First-principles data

formula; symmetry; case; method; ΔH_f [eV atom⁻¹]; measured
monoclinic BaBO2Cl; No. 4; -; optB86b-vdW; -2.83; -
monoclinic ytterbium sesquioxide; -; -; r²SCAN; -3.42; Yb2O3 (Ia-3): formation enthalpy -1814 kJ/mol (powder, 298 K, combustion calorimetry)
tetragonal copper dichloride; No. 122; -; r²SCAN+rVV10; -0.70; CuCl2 (C2/m): formation enthalpy -220.1 kJ/mol, or -0.7604 eV/atom (298 K)
orthorhombic TaW5B2H; No. 38; -; r²SCAN; -0.18; -
K2PbO3; Pnma; -; r²SCAN; -1.38; -
KLu2AuO4; P-6m2; -; r²SCAN+rVV10; -2.76; -
triclinic MnV3O5; No. 2; -; r²SCAN+U; -2.32; -
orthorhombic NbMnP; No. 62; spin-unpolarized; GGA-PBE; -0.82; -
cubic wolfram; No. 223; -; r²SCAN; 0.11; -
tetragonal Li4Rh2ZnPb; No. 122; -; r²SCAN; -0.32; -
BaLaAgFeO5; Pmmm; -; r²SCAN+U; -2.25; -
rhombohedral CoSnF6; No. 148; -; r²SCAN+U; -2.61; -